| Formula | Symmetry | Case | Method | Calculated VBM–CBM gap [eV] | experiment |
|---|---|---|---|---|---|
| rhombohedral MgSnO$_{3}$ | #155 | using the CdSnO$_{3}$ cell parameters | PBE0@PBE | 3.69 | MgSnO3 (phase not stated): optical gap = 3.38 eV (film, direct allowed, spray-deposited from 1:1 Mg:Sn solution, annealed at 500 C, Tauc plot) |
| HfMoSTe3 | P3m1 | - | GGA-PBE | 0.00 | - |
| ferroelectric LiNbO$_{3}$ | #161 | ε$_{biax}$ = +1.5% in the (0001) plane | HSE06 | 4.85 | unstrained LiNbO3 (R3c): band gap = 4.0 eV (approximate) |
| MgCdZn4O6 | Cm | -2.4% uniaxial strain along [010], other dimensions held | mBJ | 2.51 | - |
| cubic BaZrO$_{3}$ | - | ε$_{biax}$ = +1% in the (110) plane | PBE0 | 5.34 | unstrained BaZrO3 (cubic perovskite, Pm-3m): band gap = 5.3 eV |
| orthorhombic Ba$_{2}$SrTi$_{3}$O$_{9}$ | #65 | at a pressure of 4 GPa | GGA-PBE | 1.81 | - |
| orthorhombic MoCrO$_{4}$ | #35 | - | GGA-PBE | 0.00 | - |
| trigonal In$_{5}$GaN$_{6}$ | #156 | - | HSE06 | 0.87 | - |
| orthorhombic Ga$_{2}$AlN$_{3}$ | #36 | ε$_{biax}$ = -1.6% in the (001) plane | GGA-PBEsol | 2.67 | Ga2AlN3 (alloy, P63mc): band gap = 4.09 eV (film, photoluminescence peak) |
| orthorhombic BaSrHfZrO$_{6}$ | #47 | using the BaCaHfZrO$_{6}$ cell parameters | optB88-vdW | 3.39 | - |
| MgCdZn2O4 | Amm2 | +2% uniaxial strain along [100] | PBE0@PBE | 2.99 | - |
| SnAl2 | Immm | +1.6% biaxial strain in the (010) plane | GGA-PBE | 0.00 | - |